At the PBE level, the (110) surface of chalcopyrite LiInTe2 (I-42d) (4.6 Å film) shows an electron affinity (EA) of 3.88 eV.

At the PET-OMat-S (machine-learned potential) level, the (11-20) facet of TaHfN2 (P-6m2, No. 187) (7.6 Å thick layer) shows a γ_surf of 2.08 J/m2.

According to PBE, In3Na5O4 (Pmm2) has a lattice constant a of 3.551 angstrom, a lattice constant b of 7.765 angstrom and a unit cell dimension c of 8.158 angstrom.

According to MACE-MPA-0+D3(BJ) (machine-learned potential), neutral Si(Hf) (site 1 of 2) in Hf2GeSiO8 (I-4, No. 82) (supercell size: 24 atoms, reference: pure elements) has a formation energy of 5.85 eV.

At the HSE06@PBE level, the (100) facet of Al2InAs2Sb (Imm2, No. 44) (6.3 Å thick layer) shows a theoretical band-gap energy of 0.70 eV.

According to r2SCAN, neutral V(Sn) in SnGe3 (R3m, No. 160) (supercell of 28 atoms, under tin-rich conditions) has a formation energy of 2.49 eV.

According to PBEsol, Ga2YN3 (Cmc21, No. 36) has a mean atomic volume of 13.1 Å^3/atom.

At the PBEsol level, wurtzite gallium phosphide shows a mean atomic volume of 20.1 Å^3/atom. When GaP (F-43m) is measured, the volume is 20.24 Å³/atom (diffraction).

At the PBE level, Au2LaSi2 (I4/mmm, No. 139) shows a lattice constant a of 4.393 angstrom, a unit cell dimension c of 10.27 angstrom, a volumetric mass density of 9.868 g cm⁻³, a mean distance to the closest neighbouring atom of 2.651 angstrom and a shortest nearest-neighbor distance of 2.370 angstrom. In experiments on it, a = 4.337, c = 10.18 Å (diffraction).

At the PBE level, the (0001) facet of α-quartz silica (P3221, No. 154) (5.5 Å thick layer) shows a γ_surf of 2.16 J/m2. In experiments on SiO2 (quartz, P3121), the mean surface energy is 0.78 J/m² (powder).

According to PBEsol+D3(BJ), Na(Ca) in Li2Ca (I41/amd, No. 141) (site fraction 1/8) has a density of states within about 0.4 eV of the Fermi energy of 0.699 states/eV per atom.

At the HSE06@PBE level, a 2D sheet of Mo2WS6 (Cm, No. 8) (4-layer-thick film) shows a theoretical band-gap energy of 1.44 eV.

At the PBE+D3(BJ) level, neutral V(Te) in Nb2S3Te (P3m1, No. 156) (24-atom supercell) (remark: doubtful) shows a density of states within about 0.4 eV of the Fermi energy of 0.570 states/eV per atom.

At the PBEsol level, MoTiSi2 (P-6m2, No. 187) shows an elastic constant C13 of 148.8 GPa, an elastic constant C33 of 340.0 GPa, an elastic constant C44 of 142.5 GPa, a Poisson's ratio (Voigt–Reuss–Hill average) of 0.282, a polycrystalline longitudinal sound velocity of 7.155 km s⁻¹ and a speed of sound (shear waves, polycrystal) of 3.940 km s⁻¹.

At the vdW-DF-C09 level, InAl3BP5 (Cm, No. 8) shows a theoretical band-gap energy of 0.80 eV.

At the PBE level, neutral Nb(i) in Al2Nb3TiC2 (P3m1, No. 156) (32-atom supercell) shows a maximum host-atom displacement Δr_max of 1.745 angstrom.